Simulation summary

Within DFT-PBE, a (001)-oriented film of AuCu₅ (slab thickness ca. 13 Å, Miller indices {111} in the underlying cubic lattice, Zn substitution at the outermost Cu positions) (remark: doubtful) is found to have a density of states within about 0.2 eV of the Fermi energy of 0.357 states/eV per atom. Within PBE+D3, the (112̄0) surface of PbCdS₂ in R3̄m, No. 166 (slab thickness = 8.0 Å) is found to have a VBM depth below vacuum of 4.70 eV. Experimentally, undoped PbSe (Fm-3m) has a band gap of 0.27 eV (approximate). Sb substituting for Pb in rock-salt PbSe in Fm-3m (1 in 16) was studied in DFT-PBEsol, where its computed largest E_g near the Fermi energy equals 0.280 eV and its computed electronic gap between occupied and empty levels equals 0.000 eV. Experimentally, Ge (Fd-3m) has a surface energy of 1.06 J/m² ({111} implied). The (0001) surface of Ge in P6₃/mmc, No. 194 (slab thickness = 7.4 Å) was studied in LDA (VWN) (remark: doubtful: it includes the strain energy of another functional's geometry), where its surface energy per unit area equals 0.53 J/m^2. As measured, the (110) surface of ZnTe (F-43m) has an ionisation energy of 5.76 eV ((110) face). Within DFT-PBE, the (110) surface of zinc-blende ZnTe (slab thickness = 17.3 Å) is found to have a VBM depth below vacuum of 5.09 eV. Ge incorporated on the Cu sublattice (Ge_Cu) in NiCu₂ in Fm3̄m, No. 225 (substituted fraction x = 1/16) was studied in DFT-PBE, where its lattice parameter a equals 5.507 Å, its ⟨d⟩ from the doped site to its 4 NNs equals 2.325 Å and its relative variation of the volume per atom equals 0.891 %. The (010) surface of MnP-type PdSi in Pnma (6.9 Å film) was studied in DFT-PBEsol, where its density of states within about 0.2 eV of the Fermi energy equals 0.356 states/eV per atom. Within DFT-PBE, a sheet of W2Te3S is found to have an average nearest-neighbor distance of 2.623 Å, an out-of-plane distance between the outermost atoms of 4.263 Å, a lattice parameter a of 6.803 Å, a lattice parameter b of 12.34 Å, an average nearest-neighbor distance around Te (CN = 3) of 2.779 Å and an average nearest-neighbor distance around S (CN = 3) of 2.475 Å. The (11-20) surface of ZnSiN2 in R3m (4.6 Å film) was studied in optB88-vdW, where its E_vac − E_CBM equals 4.70 eV. Within DFT-r2SCAN, TiMoGe₂Si₂ in C2, No. 5 is found to have a V/N of 14.6 Å³/atom. A (110)-oriented film of GaN (around 10 Å in thickness) was studied in DFT (LDA), where its E_vac − E_CBM equals 4.47 eV. Within DFT-PBEsol, the (101) surface of Na₂Au in I4/mcm, No. 140 (slab thickness = 6.5 Å) is found to have a density of states within about 0.2 eV of the Fermi energy of 0.317 states/eV per atom. Within DFT-PBE, a (100) film of ZrTiSi2 (about 7 Å thick (on the ordered crystal's own axes), with Co for the outermost Ti) is found to have a work function Φ of 4.14 eV. When GeSe (Pnma) is measured, the electron affinity is 4.27 eV (ionisation energy less the band gap). A sheet of α-GeSe in Pnma (1 layer) was studied in rev-vdW-DF2, where its E_vac − E_CBM equals 3.54 eV. An ultrathin sheet of InGaTe₂ was studied in HSEsol, where its computed largest E_g near the Fermi energy equals 1.917 eV and its computed electronic gap between occupied and empty levels equals 1.917 eV. Within DFT-PBE, the (112̄0) surface of CdZnSeTe in P3m1, No. 156 (slab thickness = 4.4 Å) is found to have a VBM depth below vacuum of 5.78 eV.